DFT results

intermetallic Sc3IrIn2Al3 [P-62m] by r2SCAN meta-GGA -> atomic volume 19.5 Å³ per atom
Rb2MoO4 [C2/m] by r2SCAN meta-GGA -> atomic volume 20.2 Å³ per atom; vs measured: volume = 20.24 Å³/atom (diffraction)